Computed values

LDA run on Al6Si5 in R-3c finished: calculated energy gap = 0.51 eV
r2SCAN run on Sr3Pb3N2Bi2 in P-3m1, P = 4 GPa finished: length of lattice vector a = 6.952 Å, unit cell dimension c = 12.33 Å, density ρ = 8.563 g/cm³, mean NN distance = 2.647 Å, d_min(Sr–first shell) = 2.482 Å, d_max from Sr to its first coordination shell = 2.530 Å
HSE06+D3 run on C2H12B2N2 in P21/c, P = 4 GPa finished: length of lattice vector a = 4.259 Å, cell parameter along the b axis = 6.351 Å, unit cell dimension c = 9.276 Å, density ρ = 1.292 g/cm³, mean NN distance = 1.108 Å, d_min(H–first shell) = 1.019 Å [experiment: C2H12B2N2 (P21/c): a = 4.576, b = 6.811 Å (single crystal, 100 K, single-crystal diffraction, on the paper's own axes)]
PBEsol run on ordered Ba1.5Ca0.5Ag2SeTeF2 in I4mm, under biaxial strain of +2.4% in the (001) plane finished: volume = 22.3 Å^3/atom
PBEsol run on Sc2SbS in R-3m finished: volume = 20.4 Å^3/atom
r²SCAN+rVV10 run on C5H5N3O in P-1 (remark: doubtful) finished: hole effective mass (harmonic mean over directions) = 2.151 m_0
PBEsol run on rock-salt YN in Fm-3m, -0.8% biaxial strain in the (110) plane (remark: doubtful: the gap is so narrow that the bands may be crossed or inverted) finished: calculated energy gap = 0.02 eV [experiment: unstrained YN (Fm-3m): band gap = 1.5 eV]
LDA (VWN) run on TaLiF6 in P42/mcm finished: calculated E_g (direct) = 5.846 eV
SevenNet-l3i5 (machine-learned potential) run on CuAlF5 in Immm finished: volume = 11.8 Å^3/atom
PBEsol run on RuCo3 in P4/mmm, on the lattice of MnCo3 finished: magnetic moment = 1.23 Bohr magnetons per atom
r2SCAN run on Ge3Sn8C in P3m1, under biaxial strain of +1.5% in the (0001) plane finished: volume = 29.5 Å^3/atom
PBEsol run on MoPO4 in Cmcm, P = 15 GPa (remark: not the ground state) finished: bulk modulus K = 154 GPa
PBEsol run on HgSn2Cd2Te5 in P-1 finished: DOS within ~0.4 eV of E_F = 0.281 states/eV per atom
PBEsol run on ordered Ge0.5Sn0.5O2 in C2, P = 7.5 GPa finished: volume = 13.1 Å^3/atom
PBEsol+DMFT run on Ga2Nb2Fe in P4/mbm finished: highest long-lived on-site d-electron moment in the paramagnetic (PM) phase = 2.059 Bohr magnetons, largest instantaneous d-shell moment m_inst = 2.450 Bohr magnetons
LDA run on SnS2, sheet, +1.2% biaxial strain in its plane finished: ionisation energy = 6.97 eV